DFT results

GaSn3C3N [Pm, No. 6]; r²SCAN; calculated smallest direct gap: 0.781 eV
kesterite Cu2ZnSnSe4 [I-4], -3% uniaxial strain along [001], other dimensions held; r2SCAN+D3(BJ); calculated smallest direct gap: 0.155 eV [lab value: unstrained Cu2ZnSnSe4 (I-4): band gap = 1.0 eV]
cristobalite-like BPO4, under 8 GPa; HSE06; calculated smallest direct gap: 10.52 eV
AgPN2 [I-42d, No. 122]; ωB97X; calculated smallest direct gap: 9.341 eV
AgCu2PS4 [Pmn2_1, No. 31], [010] axis strained by +2.4%, remaining dimensions unchanged; evGW@r2SCAN; calculated smallest direct gap: 2.204 eV
Si2SnGe [Cc], -1% uniaxial strain along [001]; HSE06; calculated smallest direct gap: 0.996 eV; energy relative to the unstrained cell: 0.991 meV/atom; uniaxial stress, positive in tension: -1.325 GPa
Cd4ZnS4Se [R3m, No. 160]; AM05; calculated smallest direct gap: 1.076 eV
Br2ICl [C2/m, No. 12], -1.5% biaxial strain parallel to (001); r2SCAN+D3(BJ); calculated smallest direct gap: 1.330 eV
CsNaCdSe2 [I-4m2, No. 119], in the CsNaCdS2 lattice; r2SCANh; calculated smallest direct gap: 2.485 eV
AgHg2ScSe4 [I-42m, No. 121], in the AgHg2AlSe4 lattice; CAM-B3LYP; calculated smallest direct gap: 4.046 eV
AgMgAsS4 [I-4, No. 82]; GW (G0W0 from r2SCAN); calculated smallest direct gap: 3.325 eV
Bi4Te4SeS [P2/m, No. 10]; HSE06; calculated smallest direct gap: 0.735 eV
Y2PbSnO6 [R-3, No. 148]; evGW@r2SCAN; calculated smallest direct gap: 4.791 eV
Cd4Hg2S4TeSe [P1, No. 1]; MS1; calculated smallest direct gap: 0.499 eV
1T-HfS2 [P-3m1], +1.5% uniaxial strain along [11-20]; HSE06+D3(BJ); calculated smallest direct gap: 2.737 eV
KInRuH6 [P312, No. 149]; mTASK; calculated smallest direct gap: 3.684 eV
Lu3AlC2F4 [Cm, No. 8], in the Lu3ScC2F4 lattice; HSE06; calculated smallest direct gap: 2.606 eV
Bi2S2Te [C2/m], +1.5% uniaxial strain along [100], other dimensions held; N12; calculated smallest direct gap: 1.185 eV
BI3 [P63/m]; r2SCAN+D4; calculated smallest direct gap: 3.221 eV
LaFBrI [R3m, No. 160]; rVV10; calculated smallest direct gap: 2.723 eV
L-Mg2NF, -2% biaxial strain parallel to (110); HSE06@PBE; calculated smallest direct gap: 3.703 eV
15R-SiC [R3m, No. 160], under 5 GPa; LDA; calculated smallest direct gap: 3.213 eV [lab value: SiC (cubic, F-43m) at ambient pressure: smallest direct gap = 6.0 eV (300 K)]
Mg2Hg2ZnS5 [R3m, No. 160]; HSE06; calculated smallest direct gap: 1.492 eV; hole mass (harmonic mean over directions): 0.431 m_e
Ag2ZnCl4 [I-42m, No. 121]; HISS+SOC; calculated smallest direct gap: 4.583 eV; hole mass (harmonic mean over directions): 1.323 m_e; shear modulus (Hill average): 3.44 GPa; Young's modulus (Hill average): 9.52 GPa; elastic constant C11: 15.85 GPa; elastic constant C12: 11.31 GPa
BeHF [I2_12_12_1, No. 24], -1% biaxial strain parallel to (100); r2SCANh; calculated smallest direct gap: 7.833 eV
HfSi2GeO8 [Cmmm, No. 65]; WC; calculated smallest direct gap: 2.908 eV
rhombohedral ZnIn2S4; HSEsol; calculated smallest direct gap: 1.078 eV [lab value: band gap = 2.99 eV (single crystal, 91 K, optical absorption)]
Cd2Ge2AsP3 [C2, No. 5], [100] axis strained by +2%, remaining dimensions unchanged; DD-r2SCANH; calculated smallest direct gap: 1.188 eV
In2Ga4PAs5 [Pmm2, No. 25], -1.2% strain applied along the [001] axis; GW (G0W0 from r2SCAN); calculated smallest direct gap: 1.148 eV
ScInAl2N4 [P2/m, No. 10], +2% biaxial strain parallel to (001); optB86b-vdW; calculated smallest direct gap: 1.862 eV
YIrH6 [R-3m, No. 166]; revTPSS; calculated smallest direct gap: 3.013 eV
MgHgZnCdTe4 [Cm, No. 8], -3% biaxial strain parallel to (010); DD-PBE0; calculated smallest direct gap: 1.292 eV